Simulation summary

At the PBEsol level, PdNi3GeSi (space group P3m1) shows a lattice constant a of 3.963 Å, a lattice constant c of 5.228 Å, a density of 8.951 g/cm³ and a mean distance to the nearest neighbour of 2.382 Å.

According to PBE, Hf5NbC3N3 (space group P3m1) has a lattice constant a of 3.233 Å, a lattice constant c of 15.82 Å, a density of 12.33 g/cm³, a mean distance to the nearest neighbour of 2.275 Å, a shortest distance from N to its first shell of neighbours of 2.279 Å and a longest distance from N to its first shell of neighbours of 2.314 Å.

At the PBEsol level, rutile vanadium dioxide (space group P42/mnm) (+2% (001) biaxial strain) shows a lattice constant a of 4.631 Å, a lattice constant c of 2.767 Å, a density of 4.643 g/cm³, a mean distance to the nearest neighbour of 1.909 Å, a shortest distance from O to its first shell of neighbours of 1.909 Å and a longest distance from O to its first shell of neighbours of 1.959 Å. In experiments on unstrained VO2 (rutile, P42/mnm), a = 4.55, c = 2.86 Å (high-temperature phase, above 68 C). In experiments on unstrained VO2 (tetragonal, P42/mnm), the density is 4.65 g/cm³ (theoretical density).

According to PBEsol, intermetallic Au3Pd2Cu2Al2 (space group P3m1) (uniaxial strain ε = -0.75% along [0001]) has a lattice constant a of 4.338 Å, a lattice constant c of 8.164 Å, a density of 12.29 g/cm³, a mean distance to the nearest neighbour of 2.569 Å, a shortest distance from Au to its first shell of neighbours of 2.567 Å and a longest distance from Au to its first shell of neighbours of 3.097 Å.

At the rVV10 level, ordered RuCl1.5Br1.5 (space group Amm2) (+2.4% (001) biaxial strain) shows a lattice constant a of 5.952 Å, a lattice constant b of 11.07 Å, a lattice constant c of 6.163 Å, a density of 4.485 g/cm³, a mean distance to the nearest neighbour of 2.458 Å and a shortest distance from Ru to its first shell of neighbours of 2.417 Å.

According to PBE, bismuth ruthenium iron oxide (Bi2RuFeO6) (space group R3) (+0.8% (0001) biaxial strain) has a lattice constant a of 5.710 Å, a lattice constant c of 13.68 Å, a density of 8.649 g/cm³, a mean distance to the nearest neighbour of 2.093 Å, a shortest distance from Fe to its first shell of neighbours of 1.994 Å and a longest distance from Fe to its first shell of neighbours of 2.190 Å.

At the r2SCAN level, barium aluminum niobate (Ba2AlNbO6) (space group P4/mmm) (pressurized to 7.5 GPa) shows a lattice constant a of 3.966 Å, a lattice constant c of 7.861 Å, a density of 6.589 g/cm³, a mean distance to the nearest neighbour of 2.111 Å and a mean distance from the Al site to its 6 nearest neighbours of 1.980 Å.

At the PBEsol level, ordered In0.25Ga0.25Al0.5P (space group R3m) (-1% (0001) biaxial strain) shows a lattice constant a of 3.893 Å, a lattice constant c of 38.82 Å, a density of 3.543 g/cm³, a mean distance to the nearest neighbour of 2.375 Å, a shortest distance from Al to its first shell of neighbours of 2.350 Å and a longest distance from Al to its first shell of neighbours of 2.375 Å.

At the PBE level, Mg2Zn4SSe5 (space group P3m1) (+0.8% (0001) biaxial strain) shows a lattice constant a of 4.104 Å, a lattice constant c of 20.02 Å, a density of 4.192 g/cm³, a mean distance to the nearest neighbour of 2.482 Å, a shortest distance from Mg to its first shell of neighbours of 2.547 Å and a longest distance from Mg to its first shell of neighbours of 2.604 Å.

At the rVV10 level, rhombohedral boron nitride shows a lattice constant a of 2.516 Å, a density of 2.268 g/cm³, a mean distance to the nearest neighbour of 1.453 Å and a shortest distance from B to another atom of 1.453 Å. In the lab, BN (R3m) shows a = 2.504, c = 10.01 Å (rhombohedral, hexagonal axes) and a density of 2.29 g/cm³ (r-BN).

At the PBEsol level, intermetallic Ta6Mo (space group C2/m) (uniaxial strain ε = +3% along [010]) shows a lattice constant a of 10.20 Å, a lattice constant b of 3.340 Å, a lattice constant c of 7.243 Å, a density of 16.08 g/cm³, a mean distance to the nearest neighbour of 2.782 Å and a shortest distance from Mo to its first shell of neighbours of 2.761 Å.

At the r2SCAN level, Y2HfGeO7 (space group Cm) shows a lattice constant a of 25.93 Å, a lattice constant b of 3.627 Å, a lattice constant c of 5.823 Å, a density of 6.588 g/cm³, a mean distance to the nearest neighbour of 1.969 Å and a β of the conventional cell of 95.17 °.

According to PBEsol, sodium vanadium oxide (NaVO2) (space group C2/m) (+2.4% (100) biaxial strain) has a lattice constant a of 5.012 Å, a lattice constant b of 2.974 Å, a lattice constant c of 5.835 Å, a density of 4.272 g/cm³, a mean distance to the nearest neighbour of 2.105 Å and a shortest distance from Na to its first shell of neighbours of 2.344 Å. As measured, NaVO2 (C2/m) has a = 5.222, b = 2.975, c = 5.649 Å (powder, 20 K, diffraction, on the paper's own axes).

At the PBE level, cobalt copper silicide (CoCuSi2) (space group Pmn21) (-2.25% (100) biaxial strain) shows a lattice constant a of 3.515 Å, a lattice constant b of 5.056 Å, a lattice constant c of 5.534 Å, a density of 6.032 g/cm³, a mean distance to the nearest neighbour of 2.284 Å and a shortest distance from Cu to its first shell of neighbours of 2.269 Å.

According to PBE+U, strontium holmium vanadium oxide (Sr2HoVO6) (space group Fm-3m) has a lattice constant a of 8.189 Å.

According to PBEsol, In4Al3P3As4 (space group R3m) (+1% (0001) biaxial strain) has a lattice constant a of 4.158 Å, a lattice constant c of 70.22 Å, a density of 4.420 g/cm³, a mean distance to the nearest neighbour of 2.476 Å, a shortest distance from As to its first shell of neighbours of 2.513 Å and a longest distance from As to its first shell of neighbours of 2.638 Å.